| crystal | symmetry | functional | atomic volume [Å3/atom] | lab value |
|---|---|---|---|---|
| Al$_{2}$Se$_{2}$Te | #109 | DFT-r2SCAN | 28.9 | - |
| GeO$_{2}$ | #33 | DFT-PBEsol | 15.6 | GeO2 (P42/mnm): volume 9.26 Å³/atom (diffraction) |
| WO$_{2}$F$_{2}$ | #9 | rev-vdW-DF2 | 12.9 | - |
| La$_{6}$IrCo | #2 | DFT-PBEsol | 32.3 | - |